Simulation summary

Formula, Symmetry, Case, Method, Remark, Result, expt.
LaScH2ClI3, P3m1, -, MACE-MPA-0+D3(BJ) (machine-learned potential), without LO-TO splitting, maximum zone-center phonon frequency (no LO-TO splitting) 1081 cm⁻¹, -
C7H3F2As, "P2_1/m, No. 11", -, rVV10, -, volume 13.1 A^3/atom, -
Ba2Sn3Ge, "Imm2, No. 44", -, PBEsol, -, formation energy from the elements -0.55 eV per atom, -
MgCd3Se2Te2, "Cmm2, No. 35", -, PBEsol+U, -, CBM effective mass 0.08 m0, -
CdSnBi2, Pmmn, on the lattice of HgSnBi2, r2SCAN, -, DOS within ~0.2 eV of E_F 0.451 states/eV per atom, -
Sc5HfN6, "C2/m, No. 12", -1.5% uniaxial strain along [100], r2SCAN, -, maximum first-shell bond length around hafnium 2.220 Å; average Poisson strain 0.290 %, -
Mo8Zn, I4/mmm, -, PBEsol, -, ρ 10.12 g/cc; ⟨d_NN⟩ 2.677 Å; a-axis lattice constant 9.356 Å; c 3.123 Å; average distance from the Mo site to its 14 nearest neighbors 2.881 Å, -
Mg3Al2P4, C2/c, at 6 GPa, PBEsol, -, CBM effective mass 0.36 m0, -
SrNiGe3, "I4mm, No. 107", -, PET-OMat-S (machine-learned potential), -, bulk modulus B_0 73 GPa, -
SnSSe, "I2_12_12_1, No. 24", -, HSE06@PBE, -, calculated bandgap energy 2.46 eV, "SnSSe (alloy, P-3m1): band gap 1.59 eV (nanostructure, diffuse reflectance)"
Zn2STe, "R3m, No. 160", -, LDA (VWN), -, calculated min. direct gap 0.180 eV, -
HfZrGe2As2, "P4mm, No. 99", -, HSE06, doubtful: it includes the strain energy of another functional's geometry, formation energy from the elements -0.80 eV per atom, -
Al2CS, "R-3m, No. 166", -, PBEsol, -, volume 12.0 A^3/atom, -
AgNaIn2Se4, "I-42m, No. 121", -, PBEsol, -, CBM effective mass 0.08 m0, -
CsRbH2Cl4, "I422, No. 97", at 1.5 GPa, DD-PBE0, -, calculated bandgap energy 8.67 eV, -
Zn6TeS5, "P31m, No. 157", -, PET-OMat-S+D3(BJ) (machine-learned potential), -, bulk modulus B_0 69 GPa, -
Pb2AlNbO6, "Fm-3m, No. 225", -, r2SCANh, -, calculated bandgap energy 3.80 eV, -
Li5PS, "P4/mmm, No. 123", -, RPA@r2SCAN, -, formation energy from the elements -1.10 eV per atom, -
BaYFeNiO5, "P4mm, No. 99", -, r2SCAN, -, volume 12.7 A^3/atom, -
Y3PdIn5, P-62m, +1.5% uniaxial strain along [1-100], PBEsol, -, volume 23.4 A^3/atom, -
IrCo2NiGa4, "R-3m, No. 166", -, PBEsol, -, volume 12.3 A^3/atom, -
HgSnS, "P3m1, No. 156", -, PBEsol, doubtful: it relaxed to a cell whose proportions differ from the given one's by over 8%, volume 24.8 A^3/atom, -
LaY2RhPd2Al3, Amm2, on the lattice of LaY2RhPd2Sn3, PBEsol, -, optical reflectivity at a wavelength of 589 nm 51.94 %; index of refraction at 589 nm 2.470; k at 589 nm 2.918; index of refraction at 193 nm 1.160; k at 193 nm 1.710, -
VHfCN, "R3m, No. 160", -, PET-MAD-S 1.6 (machine-learned potential), -, bulk modulus B_0 254 GPa, -